C3H7N2O4PS (P21/c): calculated and measured properties

Volume: calculated: r²SCAN+rVV10 10.54 Å³/atom | expt.: 11.09 Å³/atom (120 K, diffraction)